Simulation summary

Task: estimate the AM05 result for Si₂CGe (space group Cmm2).
Answer: density of states within about 0.4 eV of the Fermi level 0.064 states/eV per atom

Q: What does Stillinger-Weber (force field) give for Hg3S2Se (space group P63mc) (+3% biaxial strain in the (0001) plane, other dimensions held)?
A: The energy relative to the unstrained cell is 20.02 meV/atom and the mean in-plane stress, positive in tension is 3.888 GPa.

Task: estimate the vdW-DF-C09 result for intermetallic CoCu₂Al₃ (space group P-3m1).
Answer: density of states within about 0.2 eV of the Fermi level 0.289 states/eV per atom

Task: estimate the SOGGA result for LaIn2BiSe4 (space group P2/m).
Answer: lowest optical phonon at the zone centre (negative if imaginary) 33.15 cm⁻¹, reflectance at 589 nm 48.68 %, refractive index at 589 nm 3.912, extinction coefficient at 589 nm 2.522, refractive index at 193 nm 0.952 and extinction coefficient at 193 nm 1.930

Task: estimate the DFT (PBEsol) result for intermetallic W₃Pb (space group Pm-3n) (ε_biax = +1.5% in the (111) plane, all other strains zero).
Answer: density of states within about 0.2 eV of the Fermi level 0.595 states/eV per atom, energy relative to the unstrained cell 12.00 meV/atom and mean in-plane stress, positive in tension 7.383 GPa

As measured, unstrained AuCl3 (P21/c) has a volume of 26.81 Å³/atom (diffraction).
Q: What does rev-vdW-DF2 give for AuCl3 (space group P21/c) (-1% biaxial strain in the (001) plane)?
A: The volume is 25.7 Å³ per atom.

Q: What does HSE06 hybrid DFT give for cadmium tin zinc selenide (Cd₃SnZnSe₅) (space group R3m) (remark: doubtful: it includes the strain energy of another functional's geometry)?
A: The formation energy is -0.53 eV per atom.

Q: What does r2SCAN meta-GGA give for molybdenum indium carbide (Mo₂In₂C) (space group P6₃/mmc)?
A: The volume is 16.7 Å³ per atom.

Q: What does DFT (PBEsol) give for lanthanum tin silver nitride (LaSnAgN) (space group Cmcm)?
A: The formation energy is -0.27 eV per atom.

Task: estimate the r2SCAN meta-GGA result for indium iron sulfide (InFe₅S₈) (space group C2/m).
Answer: magnetic moment 0.40 μB per atom

When C9H5N (P-1) at ambient pressure is measured, the volume is 11.28 Å³/atom (120 K, diffraction).
Task: estimate the PET-MAD-S 1.6+D3(BJ) (machine-learned potential) result for C9H5N (space group P-1) (at 2 GPa).
Answer: volume 9.6 Å³ per atom

Q: What does PBEsol+DMFT give for calcium magnesium chromium selenide (CaMg₂CrSe₄) (space group Fmmm) (remark: not the ground state)?
A: The largest lasting moment of a d shell in the paramagnet is 4.060 μB and the largest instantaneous moment of a d shell is 4.155 μB.

Q: What does TM give for ruthenium palladium iridium silicide (RuPd₃Ir₂Si₃) (space group Imm2)?
A: The density of states within about 0.4 eV of the Fermi level is 0.667 states/eV per atom.

Q: What does DFT-LDA give for intermetallic Y₂ZrIr₃ (space group P4/mmm)?
A: The density of states within about 0.2 eV of the Fermi level is 0.514 states/eV per atom.

Task: estimate the SevenNet-l3i5 (machine-learned potential) result for intermetallic ZrV₃ (space group P4/nmm).
Answer: shear modulus (Hill average) 25.75 GPa, Young's modulus (Hill average) 72.85 GPa, elastic constant C11 212.1 GPa, elastic constant C12 117.5 GPa, elastic constant C13 114.9 GPa and elastic constant C33 172.3 GPa

Q: What does HSE06 hybrid DFT give for Cd₃Be₂S₃Te₂ (space group I-4m2) (remark: doubtful: it includes the strain energy of another functional's geometry)?
A: The formation energy is -0.62 eV per atom.